{"formula": "NbPt3", "sg": "Pm-3m", "case": "on the lattice of NbIr3", "xc": "PBEsol+DMFT", "theoretical E_gap [eV]": 0.00}
{"formula": "triclinic Al2Rb2Se3S", "sg": "P1", "case": "external pressure of 3 GPa", "xc": "PBEsol", "theoretical E_gap [eV]": 2.95}
{"formula": "alpha-Ga2O3", "sg": "R-3c", "case": "under +2.25% shear between [0001] and [11-20]", "expt.": "unstrained Ga2O3 (α, corundum, R-3c): band gap = 5.1 eV", "xc": "HSE06", "theoretical E_gap [eV]": 4.60}
{"formula": "Ir3Te2", "sg": "R32", "case": "on the lattice of Pt3Te2", "xc": "WC", "theoretical E_gap [eV]": 0.00}
{"formula": "orthorhombic ordered SnAs0.5P0.5", "sg": "Amm2", "xc": "BEEF-vdW", "theoretical E_gap [eV]": 0.00}
{"formula": "trigonal GaIn3N3Sb", "sg": "P3m1", "case": "constrained to the In3AlN3Sb lattice", "xc": "LDA", "theoretical E_gap [eV]": 0.00}
{"formula": "X2 phase Y2SiO5", "case": "+1.5% (010) biaxial strain", "expt.": "unstrained Y2SiO5 (C2/c): optical gap = 6.69 eV (8 K)", "xc": "r2SCAN", "theoretical E_gap [eV]": 5.35}
{"formula": "Mn5FeAu2N2", "sg": "I4/mmm", "xc": "r2SCAN", "theoretical E_gap [eV]": 0.00}
{"formula": "Ge3Si3N8", "sg": "R3", "case": "-3% uniaxial strain along [0001]", "xc": "GW (G0W0@r²SCAN)", "theoretical E_gap [eV]": 5.08}
{"formula": "trigonal Tl2TaTi3C2", "sg": "P3m1", "case": "external pressure of 4.5 GPa", "xc": "HSE06", "theoretical E_gap [eV]": 0.00}
{"formula": "rhombohedral PbInTlCaCl6", "sg": "R3", "case": "constrained to the CaTlInPbBr6 lattice", "xc": "HSE06", "theoretical E_gap [eV]": 4.27}
{"formula": "monoclinic Lu2OS2", "sg": "P21/c", "xc": "HSE06", "theoretical E_gap [eV]": 3.81}
{"formula": "monoclinic LuYCl2Br4", "sg": "C2", "case": "+0.75% (001) biaxial strain", "xc": "rev-vdW-DF2", "theoretical E_gap [eV]": 3.79}
{"formula": "trigonal AlInPAs", "sg": "P3m1", "xc": "M11", "theoretical E_gap [eV]": 5.66}
{"formula": "chalcopyrite SnCdP2", "expt.": "band gap = 1.17 eV (chalcopyrite, 298 K, direct)", "xc": "HSE06", "theoretical E_gap [eV]": 1.18}
{"formula": "rhombohedral ordered Cd0.75Hg0.25Te", "sg": "R3m", "expt.": "Cd0.75Hg0.25Te (alloy, F-43m): optical gap = 1.03 eV (film, electrodeposited, annealed at 300 C, optical absorption)", "xc": "HSE06", "theoretical E_gap [eV]": 0.93}
{"formula": "Ba2Fe2OSe2H2", "sg": "I4/mmm", "xc": "r2SCAN", "theoretical E_gap [eV]": 0.00}
{"formula": "rhombohedral GaInSc2O6", "sg": "R3", "case": "uniaxially strained by -0.75% along [11-20]", "xc": "HSE06", "theoretical E_gap [eV]": 4.90}
{"formula": "tetragonal In3Pd4La2Si", "sg": "P-4m2", "xc": "PBEsol", "theoretical E_gap [eV]": 0.00}
{"formula": "Be2Ag4SiGeTe8", "sg": "Amm2", "xc": "HSE06", "remark": "doubtful", "theoretical E_gap [eV]": 0.23}
{"formula": "orthorhombic Al12WTa3", "sg": "Immm", "xc": "PBEsol", "theoretical E_gap [eV]": 0.00}
{"formula": "monoclinic SnNaCl3", "sg": "Pm", "case": "constrained to the CuSnCl3 lattice", "xc": "HSE06", "theoretical E_gap [eV]": 3.93}
{"formula": "MgB2GeO6", "sg": "R-3", "case": "+1.5% shear strain between [1-100] and [0001]", "xc": "HSE06", "theoretical E_gap [eV]": 6.65}
{"formula": "cubic Cu4AuU", "sg": "F-43m", "expt.": "band gap = 0 eV (AuBe5 type, a metal, no gap)", "xc": "PBEsol+U", "remark": "not the ground state", "theoretical E_gap [eV]": 0.00}